Simulation summary

r2SCAN predicts that Li2InO2F [Pmmn] has a net spin moment of 0.0 Bohr magnetons per atom. r2SCAN gives Ce2Mn9Fe8 [R-3m] an atomic volume of 15 Å³/atom. r2SCAN predicts that sulvanite-type Cu3VTe4 has a net spin moment of 0.0 Bohr magnetons per atom. r2SCAN predicts that Tb4N2Se3 [C2/m] (remark: 4f moments left out) has a net spin moment of 0.0 Bohr magnetons per atom. r²SCAN+rVV10 gives Cr5O9Cl6 [R3] an enthalpy of formation of -1.6 eV per atom. HSE06 gives LiBiS2 [I4_1/amd] a calculated minimum vertical gap between the valence and conduction bands of 1.20 eV, a calculated density of 5.42 g/cm³ and a decomposition energy (negative if stable) of 12 meV per atom. derived from r²SCAN and from AFQMC on cohesion (with the RPA's size correction) predicts that zabuyelite (Li2CO3) [C2/c] has a cohesive energy density (CED) by auxiliary-field QMC of 0.543 eV/Å³. PBE gives K4ZnSb2 [R-3m] an atomic volume of 44 Å³/atom. HSE06 predicts that SbTeCl [P3m1] has a calculated electronic band gap of 1.6 eV. r2SCAN gives La4NiSnSb3 [Immm] a highest magnetic moment on any atom of 0.51 μB, a saturation magnetization of 0.00 T, a spin polarization ratio at the Fermi energy (absolute value) of 0.0 % and a magnetic energy difference ΔE = E_other − E_FM (lowest-energy other order) of -5 meV per magnetic atom. r²SCAN+rVV10 predicts that Mg2Cd2SeS3 [Pmc2_1] has an atomic volume of 25 Å³/atom. HSE06 gives HBO2 [Pna2_1] a calculated minimum vertical gap between the valence and conduction bands of 8.94 eV. r2SCAN predicts that TlAg2SiTe4 [I-42m] has a calculated density of 6.46 g/cm³, a cohesive energy E_c of 2.85 eV per atom and a density of states at the Fermi level of 0.33 per eV per atom. r²SCAN+rVV10, Reuss's bound at 300 K gives Ba(OH)2·H2O [Pm] a r2SCAN-calculated K_Reuss at 300 K of 37 GPa. r²SCAN+rVV10 gives TlLuS2 [P6_3/mmc] a net spin moment of 0.0 Bohr magnetons per atom. HSE06 gives Li3Sb [Fm-3m] a calculated minimum vertical gap between the valence and conduction bands of 3.11 eV. Experiment gives Li3Sb (Fm-3m) a smallest direct gap of 3.1 eV (film, optical). r2SCAN predicts that BaRh3B2 [P6/mmm] has an atomic volume of 14 Å³/atom. evGW0 predicts that Sr2Sn [Pnma] has a calculated electronic band gap of 0.8 eV. PBE predicts that YPd6In [P4/mmm] has a shear modulus G of 45.6 GPa and a Young's modulus E of 123 GPa. r²SCAN+U gives Sr9FeO10 [Cm] a highest magnetic moment on any atom of 3.14 μB, a saturation magnetization of 0.00 T and a magnetic energy difference ΔE = E_other − E_FM (lowest-energy other order) of -12 meV per magnetic atom. r2SCAN predicts that TlAsF6 [R-3m] has a r2SCAN-calculated ε_inf of 2.33. HSE06 gives calcite LuBO3 an enthalpy of formation of -3.2 eV per atom. r2SCAN gives Th2Ru3Os3B2 [R-3m] an atomic volume of 15 Å³/atom. r2SCAN predicts that ScNi4Sn [F-43m] has an enthalpy of formation of -0.4 eV per atom.